Simulation summary

crystal; space group; case; functional; remark; result; observed
GaAl4N2As3 (11-20); R3m; 7.3-Å-thick slab; vdW-DF3-opt2; doubtful: the cells may differ in a second way, such as a distortion that only some of them made, so their differences needn't come from the stated change; VBM depth below vacuum 5.2 eV; -
Sc4SbTe3; I4/mmm; -; DFT-HSE06; -; average DOS within approximately ±0.4 eV of the Fermi level 0.490 states/eV per atom; -
Sr2Ni2As2N; C2/m; -; DFT-PBEsol; -; softest optical mode frequency at q = 0 (negative if unstable) 79.21 cm^-1; -
Ni15AgB8; Imm2; -; DFT-r2SCAN; -; average DOS within approximately ±0.4 eV of the Fermi level 0.583 states/eV per atom; -
Ba2GeO4 (001); I4/mmm; 19.4-Å-thick slab; MS-PBEl; -; theoretical Eg 2.2 eV; -
NiTa2S6; C2/m; ultrathin sheet, 1-layer-thick film; r2SCAN+rVV10; -; average DOS within approximately ±0.2 eV of the Fermi level 0.135 states/eV per atom; -
n = 3 Ruddlesden–Popper Sr4Ti3O10; -; yttrium atom occupying a strontium lattice site (9-fold site), with 25% yttrium; DFT-r2SCAN; doubtful; theoretical largest Eg near the Fermi energy 2.255 eV; Sr4Ti3O10 (I4/mmm): band gap 3.39 eV (film, 49.3 nm, in the basal plane, ellipsometry and reflectivity)
ScBiS3; P21/m; (100) surface, 18.3 Å film; BEEF-vdW; -; theoretical Eg (direct) 1.050 eV; -